{"compound": "ordered Cs0.5K0.5O4Br0.5Cl0.5", "space_group": "R3m, rhombohedral", "method": "evGW0+BSE", "lowest direct exciton binding energy [eV]": 3.731, "photon energy of the first optically allowed exciton resonance [eV]": 6.771, "threshold energy for strong absorption (10 per micrometer) [eV]": 6.667, "reflectance R at λ = 589 nm [%]": 3.685, "refractive index at 589 nm": 1.475}
{"compound": "Na2TiFCl4", "space_group": "P4/mmm", "method": "PBEsol", "enthalpy of formation [eV/atom]": -1.99}
{"compound": "V2RhCo", "space_group": "P4/mmm", "method": "HSE06", "lowest zone-center optical phonon frequency (negative if imaginary) [cm^-1]": 100.5}
{"compound": "ordered Cd0.75Hg0.25Se0.25Te0.75", "space_group": "P3m1, trigonal", "method": "HSE06", "average volume per atom [A^3/atom]": 33.6}
{"compound": "NbAlCa2O6", "space_group": "Fm-3m, cubic", "method": "HSE06", "average volume per atom [A^3/atom]": 11.2}
{"compound": "In2Te3", "space_group": "Imm2, orthorhombic", "measured": "In2Te3 (α, F-43m): band gap 1.2 eV (0 K)", "method": "HSE06+D3(BJ)", "calculated bandgap energy [eV]": 0.93}
{"compound": "Ba5V5O14", "space_group": "P-3m1", "system": "+0.5% biaxial strain in the (0001) plane", "method": "PET-OMat-S (machine-learned potential)", "average volume per atom [A^3/atom]": 15.3}
{"compound": "fct PtCo", "system": "-2.25% biaxial strain in the (001) plane", "measured": "unstrained PtCo (P4/mmm): volume 13.34 Å³/atom (diffraction)", "method": "MEAM (force field)", "average volume per atom [A^3/atom]": 13.3}
{"compound": "SnSi5", "space_group": "P2/c, monoclinic", "method": "PBEsol", "θD from the mean sound velocity [K]": 470.4}
{"compound": "RuIrCo", "space_group": "P3m1", "system": "at 4 GPa", "method": "LAK", "magnetic moment [μB/atom]": 0.76}
{"compound": "GaU", "space_group": "P-6m2, hexagonal", "method": "LDA (VWN)", "remark": "doubtful", "maximum local spin moment [μ_B]": 0.000}
{"compound": "SnPb2MgTe3S", "space_group": "Pm, monoclinic", "method": "r2SCAN", "remark": "doubtful", "electron effective mass [m_0]": 0.28}
{"compound": "ordered Sr3Sn0.5Si0.5O", "space_group": "P4/mmm, tetragonal", "system": "on the lattice of Ca6SnSiO2", "method": "PBEsol", "electronic DOS in a window of about ±0.2 eV centered on the Fermi energy [states/eV per atom]": 0.051, "G_VRH [GPa]": 62.54, "VRH Young's modulus [GPa]": 158.3, "second-order elastic constant C11 [GPa]": 193.1, "second-order elastic constant C12 [GPa]": 85.60, "second-order elastic constant C13 [GPa]": 58.89}
{"compound": "Au4NbCa3", "space_group": "P4/mmm, tetragonal", "method": "LDA", "electronic DOS in a window of about ±0.2 eV centered on the Fermi energy [states/eV per atom]": 0.821}
{"compound": "ordered Hf0.5Ti0.5GeO4", "space_group": "Imm2, orthorhombic", "system": "-0.75% biaxial strain in the (001) plane", "method": "PBEsol", "average volume per atom [A^3/atom]": 10.4}
{"compound": "LiAg2SbS4", "space_group": "I-42m, tetragonal", "method": "HSE06", "average volume per atom [A^3/atom]": 23.8}
{"compound": "BN", "space_group": "P-6m2, hexagonal", "system": "+2% uniaxial strain along [1-100]", "method": "LDA", "remark": "doubtful", "harmonic average of the effective mass of holes over crystal directions [m_0]": 1.293}
{"compound": "SnSTe", "space_group": "I212121, orthorhombic", "method": "LDA", "remark": "doubtful: it relaxed to a cell whose proportions differ from the given one's by over 8%", "enthalpy of formation [eV/atom]": -0.19}
{"compound": "MnWSe4", "space_group": "C2/m, monoclinic", "method": "rev-vdW-DF2", "enthalpy of formation [eV/atom]": -0.33}
{"compound": "Mo2TaSi3C6", "space_group": "P3m1, trigonal", "method": "SCAN+rVV10", "electronic DOS in a window of about ±0.4 eV centered on the Fermi energy [states/eV per atom]": 0.298}
{"compound": "TaBi2NaO6", "space_group": "R3, rhombohedral", "system": "R3 order with 46% unlike pairs", "method": "HSE06", "enthalpy of formation [eV/atom]": -1.88}
{"compound": "Mo", "method": "PBEsol+SOC", "electronic DOS in a window of about ±0.2 eV centered on the Fermi energy [states/eV per atom]": 0.617, "mean carrier speed at the Fermi energy [10⁵ m/s]": 7.968}
{"compound": "C8H10N2O6", "space_group": "P1, triclinic", "system": "-2.4% uniaxial strain along [100]", "method": "r2SCAN+D3(BJ)", "maximum distance from H to its first-shell neighbors [angstrom]": 1.097, "⟨ε⊥⟩ [%]": 0.972}
{"compound": "InSc2N", "space_group": "R-3m, rhombohedral", "method": "r2SCAN", "electronic DOS in a window of about ±0.2 eV centered on the Fermi energy [states/eV per atom]": 0.495, "mean carrier speed at the Fermi energy [10⁵ m/s]": 4.737}
{"compound": "InWV", "space_group": "P3m1, trigonal", "method": "MS-PBEl", "enthalpy of formation [eV/atom]": 0.22}
{"compound": "C7H6N4S", "space_group": "P-1, triclinic", "system": "at 1.5 GPa", "method": "rVV10", "lowest zone-center optical phonon frequency (negative if imaginary) [cm^-1]": 63.55}
{"compound": "Ag3Ta5", "space_group": "Cmm2, orthorhombic", "method": "PET-MAD-S 1.6 (machine-learned potential)", "enthalpy of formation [eV/atom]": 0.16}
{"compound": "Cu2GeSeTe2", "space_group": "Cmc21, orthorhombic", "method": "PBEsol", "enthalpy of formation [eV/atom]": -0.08}
{"compound": "Ba2MnZn2As2O2", "space_group": "I4/mmm", "system": "spins alternating (110) planes", "method": "WC", "remark": "doubtful: it includes the strain energy of another functional's geometry", "energy referenced to the solution from a ferromagnetic initial guess [meV per Mn atom]": 33.18}
{"compound": "Ge2Sb2Se5", "space_group": "Cm, monoclinic", "system": "+1% uniaxial strain along [100]", "method": "SOGGA", "average volume per atom [A^3/atom]": 24.7}
{"compound": "Sc2Yb2O", "space_group": "P4/mmm, tetragonal", "system": "at 8 GPa", "method": "r2SCAN", "average volume per atom [A^3/atom]": 19.1}
{"compound": "Pt4SnS7Se3", "space_group": "P3m1, trigonal", "method": "rev-vdW-DF2", "average volume per atom [A^3/atom]": 19.8}